Formula, Symmetry, Case, experiment, Theory, Atomic volume [Å³/atom]
In3GaSe2S2, R3m, -, -, PET-OMat-S+D3(BJ) (machine-learned potential), 26.5
silica, P1, -, volume 14.74 Å³/atom (diffraction), BLYP+D4, 17.1
ZrSiCSn, P3m1, -, -, DFT (LDA), 17.4
cubic PbTiO3, Pm-3m, -, "PbTiO3 (P4mm): volume 12.67 Å³/atom (158 K, diffraction)", DFT-PBEsol, 12.0
Hf2ZrNbO8, P-4m2, -, -, DFT-PBEsol, 10.7
Hf2ZrTiO8, C222, (001)-plane biaxial strain: +2.4%, -, DFT-PBEsol, 13.6
CuVP2O8, P2_1/m, -, -, PBE+U, 12.2
zinc-blende gallium nitride, -, -, GaN (P63mc): volume 11.52 Å³/atom (diffraction), PET-OMAD-S (machine-learned potential), 11.4
aluminum chloride, C2/m, (001)-plane biaxial strain: +1%, unstrained AlCl3 (C2/m): volume 22.09 Å³/atom (diffraction), PBE+D3(BJ), 22.6
In2MnGeTe5, P3m1, -, -, rev-vdW-DF2, 28.6
fluorite zirconia, -, -, volume 10.99 Å³/atom (diffraction), MACE-MPA-0 (machine-learned potential), 11.4
zinc indate, Pnma, under an applied pressure of 4.5 GPa, -, DFT-PBEsol, 12.4
ScGaAlN3, I4mm, -, -, DFT-PBE, 10.1
SnPtTe4, P2/m, -, -, DFT (LDA), 26.9
ScCu2, I4/mmm, at 15 GPa, -, RPBE, 14.0
GaAl7N8, Pmm2, +1% uniaxial strain along [001], -, r2SCAN+D4, 10.5